Task: estimate the PET-MAD-S 1.6+D3(BJ) (machine-learned potential) result for Ga3PAs2 (I-4m2).
Answer: mean phonon thermal conductivity κ_ph at a temperature of 300 K 32.12 W/mK, lattice thermal conductivity perpendicular to the c axis at 300 K 35.06 W/mK and average κ_L at 300 K (isotopically pure) 32.76 W/mK

Task: estimate the r2SCAN result for monoclinic Zn4BeSe2Te3 (Cm) (pressurized to 3 GPa) (remark: without LO-TO splitting).
Answer: highest optical phonon frequency at Γ 501 cm^-1

Task: estimate the r2SCAN+D3(BJ) result for Cd2MgZnS2Se2 (Pm).
Answer: relative permittivity ε_r (electronic contribution, averaged over directions) 5.359 and n_avg (long-wavelength limit, mean over directions) 2.315

Q: What does HSE06 give for AuSiAs (R3m) (+3% uniaxial strain along [11-20], other dimensions held)?
A: The calculated E_gap is 1.27 eV.

Q: What does SCAN give for scrutinyite (PbO2) (uniaxial [100] strain of -0.5%)?
A: The strain energy is 0.088 meV/atom and the tension-positive uniaxial stress is -0.446 GPa.

Task: estimate the PBEsol result for orthorhombic PtRb2Se2 (Immm) (+1.2% (100) biaxial strain).
Answer: atomic volume 29.2 Å3/atom

Task: estimate the GFN1-xTB (tight binding) result for Si-III (uniaxial [001] strain of -1.5%).
Answer: atomic volume 20.0 Å3/atom
Experimentally, unstrained Si (Ia-3) has a volume of 18.26 Å³/atom (diffraction).

Q: What does r2SCAN give for rhombohedral ordered Sc0.6Ga0.2Al0.2N (R3m) (remark: without LO-TO splitting)?
A: The highest optical phonon frequency at Γ is 780 cm^-1.